Calculated properties

Crystal, Space group, Functional, Remark, Result, experimental value
nitratine (NaNO3), -, HSE06 hybrid DFT, -, atomic volume 12.7 Å3/atom, volume 12.69 Å³/atom (diffraction)
Ag1 Al1 As1 Au1 S4, #1, HSE06 hybrid DFT, doubtful: it relaxed to a cell whose proportions differ from the given one's by over 8%, transverse acoustic velocity vT in polycrystalline form 1.481 km/s; θD^el 171.8 K, -